Nb3Si (I-4, #82) by DFT-r2SCAN => average volume per atom 17.0 Å3/atom; vs measured: Nb3Si (Pm-3m): volume = 18.79 Å³/atom (diffraction)
B2Mg2O5 (P2_1/c, #14) by an optimally tuned hybrid (PBE-based) => excess of the minimum direct energy gap over E_g as predicted by the optimally tuned hybrid 0.05 eV, tuned fraction of short-range exact exchange 38.4 %, WF spread Ω for the orbital used to tune the hybrid 0.79 Å²
lapieite (CuNiS3Sb), (001) face, spin-unpolarized by DFT-r2SCAN => VBM depth below vacuum 5.16 eV
Mn3NiO12Y4 (P-1, #2), temperature: 300 by Boltzmann equation in the hybrid HSE06 => mean frequency-normalised phonon linewidth at room temperature from HSE06 Boltzmann transport 2.09 %, fractional contribution of the wave-like channel to κ_ph at room temperature (BTE, HSE06 force constants) 10.30 %
DyAsO4 (I41/amd) by r2SCANh => ion-clamped dielectric constant 3.24, min ω_opt(Γ) 95 cm⁻¹, frequency of the highest optical mode at the Γ point (LO–TO splitting included) 958 cm⁻¹
Mg2CdTe3 (Cc) by r2SCAN+rVV10 => net spin moment 0.00 μB/atom
FeV (Fd-3m, #227) by DFT-r2SCAN => highest magnetic moment on any atom 2.37 μB, magnetic polarization J 0.47 T, spin polarization ratio at the Fermi energy (absolute value) 70 %; vs measured: FeV (CsCl type, ordered, Pm-3m): ordered moment = 1.14 μB (for Fe, approximate, derived from sublattice moments of 80% ordered sample); FeV (Pm-3m): net moment = 0.41 μB/atom (roughly)
Ag2In2GeS6 (Cc) by DFT-r2SCAN => formation enthalpy -0.53 eV per atom
CdIn4SSb4 (R3m, #160) by r2SCAN+rVV10 => cutoff MFP giving half of the total lattice thermal conductivity at room temperature by the BTE with the r2SCAN meta-GGA 128.5 nm, four-phonon (4ph) share of scattering among the phonons responsible for heat transport at room temperature from the Peierls–Boltzmann equation in r2SCAN 25.4 %
Ge2NbNi (P4/nmm, #129) by DFT-r2SCAN (remark: the magnetic order is undecided) => highest magnetic moment on any atom 0.44 μB, magnetic polarization J 0.00 T, spin polarization ratio at the Fermi energy (absolute value) 0.00 %, FM stabilisation energy against the most favourable competing order -2 meV per magnetic atom
Ba5Ga6O14 (Cmc2_1, #36) by DFT-r2SCAN => average volume per atom 16.2 Å3/atom
V4O7 (P-1) by r2SCAN+U => shear modulus G 92 GPa, Young's modulus E 243 GPa
CdGa4As4S (R3m) by DFT-r2SCAN => formation enthalpy -0.52 eV per atom
mullite-type Bi2Fe4O9 by r2SCAN+U => average volume per atom 13.7 Å3/atom; vs measured: volume = 13.43 Å³/atom (diffraction)
rocksalt CaO (Fm-3m, #225) by r2SCAN, on the structure from r2SCANh => r2SCAN electronic dielectric constant ε_∞ 3.52; vs measured: electronic permittivity = 3.27
HfMnCo4 (F-43m), (331) surface by DFT-r2SCAN => surface energy per unit area 2.59 J m⁻²